DFT results

PbSnPBi (R3m) by PBE+D3(BJ) → minimum optical phonon frequency ω_min at the Γ point (imaginary modes negative) 27.18 cm^-1
h-BN (P63/mmc), +2.4% biaxial strain in the (0001) plane by DFT-LDA → volume per atom 8.9 Å³/atom [lab value: unstrained BN (P63/mmc): volume = 9.04 Å³/atom (diffraction)]
Li2PbSbBi (P4mm) by PET-OMAD-S (machine-learned potential) → minimum optical phonon frequency ω_min at the Γ point (imaginary modes negative) 28.34 cm^-1
ordered Si0.875Ge0.125 (P-43m) by GFN1-xTB (tight binding) → volume per atom 22.3 Å³/atom
WC-type niobium nitride (P-6m2), at the lattice parameters of WN by GGA-PBEsol → density of states within about 0.2 eV of the Fermi energy 0.103 states/eV per atom
tetragonal γ-lithium aluminate, +0.8% biaxial strain parallel to (001) by rigid-ion Morse (force field) → strain energy per atom 0.427 meV/atom, average in-plane stress (tensile positive) 0.873 GPa
TaNbSe2Te2 (P3m1) by r2SCAN+D3(BJ) → ΔHf -0.69 eV per atom
Al4TeSe2S, two-dimensional (2D) nanosheet, uniaxial strain εyy = +4%, y in-plane and ⊥ shortest lattice vector by r²SCAN (remark: without LO-TO splitting) → highest-frequency Γ mode without LO–TO splitting 453 cm^-1